We ran DFT (r2SCAN) on the Co_Ir^{0} defect in IrCo3Si4 (R3) (32-atom supercell, referenced to the pure elements) and found that its ΔE_f is 0.19 eV. When WRu(11-20) (R-3m) (6.9 Å thick film) is calculated with DFT-PBE (remark: doubtful: it includes the strain energy of another functional's geometry), the γ_surf is 2.76 J/m2. We ran HSE06@PBE on moganite (SiO2) (C2/c) and found that its theoretical E_g (direct) is 7.855 eV. As measured, SiO2 (P42/mnm) has an optical gap of 8.75 eV (single crystal, 290 K, optical absorption threshold). When Ce2O2Te (I4/mmm) is calculated with MACE-MPA-0 (machine-learned potential), the formation energy from the elements is -2.95 eV/atom. We ran DFT-PBE on Fe substituting for Ru in TiNbRu2 (Fm-3m) (1 in 16) and found that its total magnetic moment per cell is 2.229 Bohr magnetons and its largest local spin magnetic moment μ_spin is 1.977 Bohr magnetons. We ran DFT-PBE on RuZnB4(110) (Pmm2) (7.3 Å thick film) and found that its γ_surf is 0.85 J/m2. We ran DFT-PBEsol on Ta2WMo2(010) (Fmmm) (9.1 Å thick film) and found that its average nearest-neighbor distance is 2.703 Å, its film thickness t from the outermost nuclear positions is 6.909 Å and its min. internuclear distance is 2.670 Å. When Cd2Zn3S3Se2(11-20) (R3m) (7.9 Å thick film) is calculated with DFT-PBEsol, the valence band maximum below the vacuum level is 5.98 eV. When Sb substituting for Se (site 1 of 3) in Mg4SSe3 (R3m) (1 in 12) is calculated with SevenNet-l3i5 (machine-learned potential), the substitution energy E_sub is 2.42 eV. When CoTc (P4/mmm) is calculated with MACE-MPA-0 (machine-learned potential), the alloy formation energy referenced to the Fm-3m phases of technetium and cobalt is 15.18 meV/atom. We ran PW91 on BiSI(010) (Pnma) (8.3 Å thick film) and found that its valence band maximum below the vacuum level is 6.02 eV. Measurements on BiSI (Pnma) find an ionisation energy of 6.1 eV (approximate, BiOI contamination on sample surface). We ran rVV10 on a nanosheet of SnO (Pmn21) (2 monolayers) and found that its electron affinity χ is 3.24 eV. Experimentally, SnO (P4/nmm) has an electron affinity of 3.8 eV (printed film about 4 nm thick, UPS). When Fe2PtNi(110) (Pmmm) (6.4 Å thick film) is calculated with DFT-PBEsol, the E_vac − E_F is 5.11 eV. We ran DFT-PBEsol on the Al_Sn defect (6-fold site) in Pd2AuSn2 (P3m1) (site fraction 1/12) and found that its substitution energy E_sub is -0.67 eV. We ran MACE-MPA-0+D3(BJ) (machine-learned potential) on ordered Sn0.5Si0.5C(10-10) (P63mc) (8.7 Å thick film) and found that its γ_surf is 1.41 J/m2. We ran DFT-PBE on YNiAl (P-62m) and found that its cell volume per atom is 18.3 Å³ per atom. When ZrGe2SiO8(010) (Cmmm) (9.6 Å thick film) is calculated with DFT (r2SCAN), the valence band maximum below the vacuum level is 7.16 eV. We ran DFT (r2SCAN) on the v_Zn^{0} defect in InScZnO4 (R3m) (28-atom supercell, referenced to the pure elements) and found that its ΔE_f is 6.12 eV. When the I_Cl defect (2-fold site) in ZrCl4 (P-1) (site fraction 1/24) is calculated with HSE06@PBE, the theoretical maximum gap around the Fermi energy is 4.179 eV and the theoretical HOMO-LUMO energy gap ΔE_HL is 4.179 eV. When ordered Ta0.25Nb0.75(110) (Fm-3m) (9.4 Å thick film) is calculated with DFT-PBE, the D(E) averaged from about 0.2 eV below to about 0.2 eV above E_F is 1.348 states/eV per atom. When the (11-20) surface of AlCu2InO4 (P-3m1) (4.7 Å film) is calculated with DFT-PBE, the valence band maximum below the vacuum level is 4.57 eV. We ran DFT-PBEsol on ordered Si0.375Ge0.625 (P-43m) and found that its maximum zone-centre vibrational frequency of the computational cell is 401.9 cm-1. We ran PW91 on Na2AgIn3S6 (C2/m) and found that its theoretical band gap is 0.87 eV. We ran PBE+D3(BJ) on the v_Se^{0} defect in WSSe (P-3m1) (24-atom supercell, referenced to the pure elements) and found that its ΔE_f is 2.94 eV.